DFT results

With a Pourbaix diagram (r²SCAN, with tabulated energies of ions and oxides), we obtain for LaMgSi2 [Cmmm, orthorhombic] (pH: 7) an energy above the Pourbaix hull at pH = 7 and E = 1.23 V of 8.03 eV/atom, a fraction of non-O, non-H atoms dissolved or released as gas at pH 7 and 1.23 V of 100 % and a volume ratio of oxygen-containing solid products to the parent phase at pH 7 and 1.23 V of 0.0. With a Pourbaix diagram (r²SCAN, with tabulated energies of ions and oxides), we obtain for Sr2ScO3 [Immm] (pH: 7) an energy above the Pourbaix hull at pH = 7 and E = 1.23 V of 1.21 eV/atom, a fraction of non-O, non-H atoms dissolved or released as gas at pH 7 and 1.23 V of 67 % and a volume ratio of oxygen-containing solid products to the parent phase at pH 7 and 1.23 V of 0.3. With a Pourbaix diagram (r²SCAN+rVV10, with tabulated energies of ions and oxides), we obtain for Fe2PdSb6 [Pnnm, orthorhombic] (pH: 7) an energy above the Pourbaix hull at pH = 7 and E = 1.23 V of 4.00 eV/atom, a fraction of non-O, non-H atoms dissolved or released as gas at pH 7 and 1.23 V of 44 % and a volume ratio of oxygen-containing solid products to the parent phase at pH 7 and 1.23 V of 0.8.